With GW (G₀W₀@PBE), we obtain for YAlO3 [R-3c] a calculated Eg of 7.06 eV.

Calculations on the (1 1 1) surface of vacancy-ordered double perovskite Cs2HfCl6 (11.9 Å slab) with GGA-PBE yield a calculated minimum direct energy gap of 4.301 eV. In the lab, bulk Cs2HfCl6 (Fm-3m) shows an optical gap of 5.6 eV (powder, photoluminescence excitation maximum of the intrinsic 375 nm emission).

With GGA-PBE, we obtain for a (10-10) film of SnCu (about 7 Å thick, with Au for the outermost Sn) (remark: doubtful) a density of states N(E) averaged over approximately EF ± 0.2 eV of 0.403 states/eV per atom.

Calculations on Li2NaHg [Fm-3m] with PET-OMat-S (machine-learned potential) yield a volume of 20.6 Å3/atom.

With GGA-PBEsol, we obtain for Hf3ZrTi2N6 [Pm] a crystallographic density Dx of 10.34 g/cm^3, a mean distance to the closest neighbouring atom of 2.177 Å, a cell parameter a of 5.409 Å, a lattice constant b of 3.131 Å, a lattice constant c of 7.650 Å and an angle β between the conventional lattice vectors a and c of 90.15 deg.

Calculations on a 2D sheet of Sn3S4Se2 [Cm] (1 layer thick) with PBE+D3(BJ) yield a ΔEf of -0.38 eV per atom.

Calculations on the (11-20) surface of GaAlN2 [R3m] (4.7 Å slab) with GGA-PBEsol yield an E_vac − E_VBM of 5.41 eV.

Calculations on the (1 1 0) surface of WGeSi [I4mm] (11.5 Å slab) with LDA yield an E_vac − EF of 4.61 eV.

Calculations on a 2D sheet of Sb3GaSe2Te4 [Cm] (1 layer thick) with PBE+D3(BJ) (remark: doubtful) yield an E_vac − E_VBM of 4.62 eV.

Calculations on the (11-20) surface of Ga2SiTe [P3m1] (6.2 Å slab) with HSE06+D3(BJ) yield a calculated Eg of 1.08 eV.

Calculations on KTl2Li3I3Br3 [Cm] with GGA-PBE (remark: doubtful: it includes the strain energy of another functional's geometry) yield a mixing energy relative to TlLiIBr and KLiIBr in the R3m structure of -1.170 meV per atom.

With PBE+D3(BJ), we obtain for the (0 1 0) surface of AuCuIn2O4 [C2/m] (6.6 Å slab) an E_vac − E_VBM of 4.64 eV.